DFT results

* K2VBr6, (111) film, about 12 Å thick (on the ordered crystal's own axes), with Ag for the outermost K: HSE (remark: doubtful) electron affinity 5.67 eV
* ScAsTe (P4/nmm, No. 129): r²SCAN+SOC (remark: doubtful: it includes the strain energy of another functional's geometry) formation energy -1.10 eV/atom
* Ge2N2O (Cmc21, No. 36), In incorporated on the Ge sublattice (In_Ge), 1 in 16: r²SCAN net spin moment of the cell 1 μB, largest spin moment on one atom 0.263 μB
* Pt4SnSe10 (P-3m1, No. 164), neutral Se vacancy (V_Se) (site 4 of 5), 45-atom cell: rev-vdW-DF2 density of states within about 0.4 eV of the Fermi level 0.236 states/eV per atom
* Na4AlGa3P4H4 (Cm): r²SCAN volume 17.1 Å³/atom
* CrSbS3 (Pnma, No. 62): HSE lattice constant a 8.874 Å, lattice constant b 3.633 Å, lattice constant c 12.97 Å, density 4.289 g/cm³, mean distance to the nearest neighbour 2.434 Å, shortest distance between two atoms 2.374 Å; vs experiment: a = 8.665, b = 3.619, c = 12.872 Å (diffraction, on the paper's own axes)
* ZnCuBa2O4 (P4/mmm, No. 123), neutral interstitial H (H_i), 32-atom cell: EV93 density of states within about 0.4 eV of the Fermi level 0.183 states/eV per atom
* NiHfP (010) surface (Pnma, No. 62), 3.7 Å film: GGA-PBEsol computed band gap 0.00 eV
* Ga4Ir2Sc (0001) surface (R-3m, No. 166), 20.7 Å film: r²SCAN work function 4.21 eV
* Ga5BAs6 (P1), Si substituting for As (site 5 of 6), 1 in 24: GGA-PBEsol (remark: doubtful) substitution energy 0.65 eV
* Mg2LaSi2 (I4/mmm), As substituting for Si, 4.17% As: AM05 density of states within about 0.4 eV of the Fermi level 0.427 states/eV per atom
* Al3AgLa3Ge2 (P31m, No. 157): HSE density of states within about 0.4 eV of the Fermi level 0.358 states/eV per atom
* Al4Ni2Co (0001) surface (R-3m, No. 166), 12.9 Å film: vdW-DF-cx work function 4.15 eV
* SnVO4 (110) surface (I41md, No. 109), 4.6 Å film: GAM net magnetic moment 0.00 μB/atom
* CaPdAs (Amm2): DFT-LDA density of states within about 0.4 eV of the Fermi level 0.456 states/eV per atom
* Sr3NBi (P63/mmc), (11-20) surface, 10.9 Å film: HSE computed band gap 0.00 eV; vs experiment: bulk Sr3NBi (Pm-3m): band gap 0.89 eV (powder, diffuse reflectance)
* Al3Cu2Ni (P4/mmm, No. 123): GGA-PBEsol formation energy -0.37 eV/atom
* InAu6Sc2 (010) surface (C2/m, No. 12), 15.0 Å film: GGA-PBEsol surface energy 1.17 J/m2
* GaCaBa (101) surface (P4/nmm, No. 129), 17.2 Å film: GGA-PBEsol density of states within about 0.2 eV of the Fermi level 1.522 states/eV per atom
* AgPt2Ge (C2/m, No. 12): HSE density of states within about 0.4 eV of the Fermi level 0.245 states/eV per atom
* Mg2ZnSn5O8 (Pmm2): r²SCAN computed widest gap near the Fermi level 1.294 eV, computed gap between filled and empty levels 1.294 eV
* SnPbO3 (C2/c, No. 15): r²SCAN-L computed widest gap near the Fermi level 1.927 eV, computed gap between filled and empty levels 1.927 eV; vs experiment: SnPbO3 (Fd-3m): band gap 2.8 eV (powder, UV-vis diffuse reflectance)
* Ga4Te3S (P-3m1), Cd substituting for Ga (site 2 of 4), 1 in 24: SevenNet-l3i5 (machine-learned potential) (remark: doubtful: it includes the strain energy of another functional's geometry) substitution energy 0.68 eV
* L12 Pt3Sn (Pm-3m), (311) surface, 4.8 Å film: DFT-LDA (remark: doubtful: it includes the strain energy of another functional's geometry) surface energy 1.92 J/m2
* WNb2Si3C6 (P3m1, No. 156), Sn incorporated on the C sublattice (Sn_C) (site 1 of 6), 1 in 24: vdW-DF2 density of states within about 0.4 eV of the Fermi level 0.340 states/eV per atom
* IrRu2W (Cmcm, No. 63): r²SCAN lattice constant a 5.490 Å, lattice constant b 9.461 Å, lattice constant c 4.358 Å, density 16.97 g/cm³, mean distance to the nearest neighbour 2.683 Å, mean distance from Ir to its 12 nearest neighbours 2.720 Å
* Au4LaBa3 (P4/mmm, No. 123), neutral La on the Ba site (La_Ba) (8-fold site), 32-atom cell, from the pure elements: PET-OMat-S (machine-learned potential) formation energy -0.08 eV
* IrLaSbO (100) surface (P4/nmm, No. 129), 6.3 Å film: DFT-LDA density of states within about 0.2 eV of the Fermi level 0.527 states/eV per atom
* FeGe2 (I4/mcm), Pb substituting for Ge, 1 in 16: r²SCAN density of states within about 0.4 eV of the Fermi level 0.411 states/eV per atom, spin polarisation near the Fermi level -6.77 %, net spin moment of the cell 14.92 μB, largest spin moment on one atom 2.188 μB
* CsNa2TaS4 (I-42m), (100) surface, 3.6 Å film: r²SCAN ionization energy 5.79 eV
* WTi (010) surface (Cmme, No. 67), 6.8 Å film: GGA-PBEsol work function 4.76 eV
* CuScB (100) surface (Cmcm, No. 63), 5.1 Å film: GAM (remark: doubtful) density of states within about 0.2 eV of the Fermi level 0.599 states/eV per atom